Simulation summary

SCAN predicts that MnFe (P-6m2) has a density of states within about 0.2 eV of the Fermi level of 1.067 states/eV per atom and a mean Fermi velocity of 3.564 10⁵ m/s.
PBEsol gives Mg3ZnSn2O8 (R-3m) (-0.8% uniaxial strain along [0001]) a volume of 11 Å³ per atom.
WC gives antiperovskite Co3AlC (+4.5% shear strain between [110] and [001]) (remark: doubtful) a density of states within about 0.2 eV of the Fermi level of 0.524 states/eV per atom.
SCAN predicts that Ba2NbTiO6 (P4/mmm) has a calculated band gap of 0.0 eV.
PBE predicts that CsCeO2 (P4/mmm) (-1% uniaxial strain along [001]) has a volume of 24 Å³ per atom.
PET-OMat-S (machine-learned potential) predicts that rutile VO2 (P42/mnm) (remark: doubtful: it relaxed to a cell whose proportions differ from the given one's by over 8%) has an elastic constant C44 of 116.8 GPa and a Poisson's ratio (Hill average) of 0.286.
PBEsol predicts that ordered ZnS0.8Te0.2 (I-4m2) (+0.5% biaxial strain in the (001) plane) has a hole mass (harmonic mean over directions) of 0.460 m_e, an energy relative to the unstrained cell of 0.199 meV/atom and a mean in-plane stress, positive in tension of 0.422 GPa.
PBEsol predicts that matlockite-type BaFBr (P4/nmm) has a static dielectric constant of 9.
PBEsol predicts that ordered Ba0.5Sr0.5TiO3 (P4/mmm) (on the lattice of BaSrHf2O6) has a mean distance to the nearest neighbour of 2.217 Å and a mean distance from the Ti site to its 6 nearest neighbours of 2.063 Å.
PBE+U gives tetragonal perovskite PbTiO3 (-0.8% biaxial strain in the (110) plane) a hole mass (harmonic mean over directions) of 0.552 m_e, an energy relative to the unstrained cell of 1.182 meV/atom and a mean in-plane stress, positive in tension of -1.319 GPa.
In the lab, Fe3Pd (Pm-3m) shows a volume of 13.91 Å³/atom (diffraction). PBE gives L12 Fe3Pd (spins ferromagnetic) a volume of 13 Å³ per atom.
LDA predicts that GeO (Cmc21) (at 1 GPa) has a calculated smallest direct gap of 2.058 eV.